Simulation summary

compound & space group & expt. & theory & result \\
\hline
Nb$_2$NiRuSn$_2$ & I$\bar{4}$2d & - & DFT (r2SCAN) & maximum phonon frequency 279 cm⁻¹; highest Γ-point LO phonon wavenumber 279 cm⁻¹; DOS-weighted average phonon frequency ω$_{av}$ 180 cm⁻¹; Debye temp. (from avg. phonon frequency) 345 K; largest gap in the phonon spectrum 0 cm⁻¹; phonon zero-point energy E$_{ZP}$ 33.5 meV/atom \\
K$_3$I$_2$Br & P$\bar{3}$m1 & - & r2SCAN+rVV10 & maximum phonon frequency 152 cm⁻¹; highest Γ-point LO phonon wavenumber 152 cm⁻¹; DOS-weighted average phonon frequency ω$_{av}$ 85 cm⁻¹; Debye temp. (from avg. phonon frequency) 164 K; largest gap in the phonon spectrum 18 cm⁻¹; phonon zero-point energy E$_{ZP}$ 15.9 meV/atom \\
Ta$_2$Ni$_3$S$_8$ & Pbam & - & DFT (r2SCAN) & maximum phonon frequency 417 cm⁻¹; DOS-weighted average phonon frequency ω$_{av}$ 256 cm⁻¹; Debye temp. (from avg. phonon frequency) 491 K; largest gap in the phonon spectrum 16 cm⁻¹; phonon zero-point energy E$_{ZP}$ 47.6 meV/atom; c$_V$(298 K) 0.354 J g⁻¹ K⁻¹ \\
Rb3ZnBr5 & Pnma & - & r2SCAN+rVV10 & maximum phonon frequency 245 cm⁻¹; highest Γ-point LO phonon wavenumber 245 cm⁻¹; DOS-weighted average phonon frequency ω$_{av}$ 88 cm⁻¹; Debye temp. (from avg. phonon frequency) 169 K; largest gap in the phonon spectrum 69 cm⁻¹; phonon zero-point energy E$_{ZP}$ 16.4 meV/atom \\
SmMoO$_4$Cl & C2/m & - & DFT (r2SCAN) & maximum phonon frequency 997 cm⁻¹; highest Γ-point LO phonon wavenumber 996 cm⁻¹; DOS-weighted average phonon frequency ω$_{av}$ 328 cm⁻¹; Debye temp. (from avg. phonon frequency) 630 K; largest gap in the phonon spectrum 342 cm⁻¹; phonon zero-point energy E$_{ZP}$ 61.1 meV/atom \\
YbCu$_4$Ag & F$\bar{4}$3m & Debye temperature = 245 K (polycrystal, calorimetric, relaxation calorimetry) & DFT (r2SCAN) & maximum phonon frequency 278 cm⁻¹; DOS-weighted average phonon frequency ω$_{av}$ 137 cm⁻¹; Debye temp. (from avg. phonon frequency) 263 K; largest gap in the phonon spectrum 0 cm⁻¹; phonon zero-point energy E$_{ZP}$ 25.5 meV/atom; c$_V$(298 K) 0.269 J g⁻¹ K⁻¹ \\
BaMnIrO$_6$ & P312 & - & r2SCAN+U & maximum phonon frequency 715 cm⁻¹; DOS-weighted average phonon frequency ω$_{av}$ 365 cm⁻¹; Debye temp. (from avg. phonon frequency) 701 K; largest gap in the phonon spectrum 97 cm⁻¹; phonon zero-point energy E$_{ZP}$ 67.9 meV/atom; c$_V$(298 K) 0.351 J g⁻¹ K⁻¹ \\
CdAlAsSe & R3m & - & r2SCAN+rVV10 & maximum phonon frequency 377 cm⁻¹; highest Γ-point LO phonon wavenumber 377 cm⁻¹; DOS-weighted average phonon frequency ω$_{av}$ 181 cm⁻¹; Debye temp. (from avg. phonon frequency) 347 K; largest gap in the phonon spectrum 89 cm⁻¹; phonon zero-point energy E$_{ZP}$ 33.7 meV/atom \\